Calculated properties

1. B2 ruthenium monoaluminide (Pm-3m): vdW-DF2 volume 14.3 Å³ per atom [experiment: volume = 13.39 Å³/atom (diffraction)]
2. rock salt sodium iodide: r²SCAN+D4 volume 33.2 Å³ per atom [experiment: volume = 33.90 Å³/atom (diffraction)]
3. C15 LaRu2 (Fd-3m): DFT (PBEsol) volume 18.3 Å³ per atom [experiment: volume = 19.05 Å³/atom (diffraction)]
4. Ti3O5(OH)2 (C2/m): BLYP volume 12.5 Å³ per atom [experiment: volume = 11.31 Å³/atom (300 K, diffraction)]
5. dicalcium cuprate (Immm): r²SCAN0 volume 12.3 Å³ per atom [experiment: volume = 12.56 Å³/atom (diffraction)]
6. Co1 Sn1 Ti1 (F-43m): MACE-MPA-0 (a learned potential that was trained on PBE), at its own relaxed structure and not DFT's volume 17.2 Å³ per atom [experiment: volume = 17.97 Å³/atom (diffraction)]
7. GdPd3 (Pm-3m): vdW-DF3-opt2 volume 17.3 Å³ per atom [experiment: volume = 16.98 Å³/atom (diffraction)]
8. L21 Pd2HfAl: LAK volume 16.9 Å³ per atom
9. B2 Co3 Lu1 (P6/mmm): HSEsol volume 10.3 Å³ per atom [experiment: volume = 10.77 Å³/atom (diffraction)]
10. half-Heusler ZrCoSb: HSEsol volume 17.8 Å³ per atom
11. K1 O10 V4 (Cmcm): PBE+U volume 14.0 Å³ per atom [experiment: volume = 13.26 Å³/atom (diffraction)]
12. ytterbium dititanate (Fd-3m): BEEF-vdW volume 12.0 Å³ per atom [experiment: volume = 11.48 Å³/atom (293 K, diffraction)]
13. CuSO4 (Pnma): rVV10 volume 11.7 Å³ per atom [experiment: volume = 11.27 Å³/atom (100 K, diffraction)]
14. β-GeS2 (P21/c): rVV10 volume 25.9 Å³ per atom [experiment: volume = 25.78 Å³/atom (diffraction)]
15. Ga2 S5 Sn2 (Pna21): DFT (PBE) volume 25.0 Å³ per atom [experiment: volume = 23.33 Å³/atom (diffraction)]
16. monticellite (CaMgSiO4) (Pnma): r²SCANh volume 12.1 Å³ per atom [experiment: volume = 12.24 Å³/atom (diffraction)]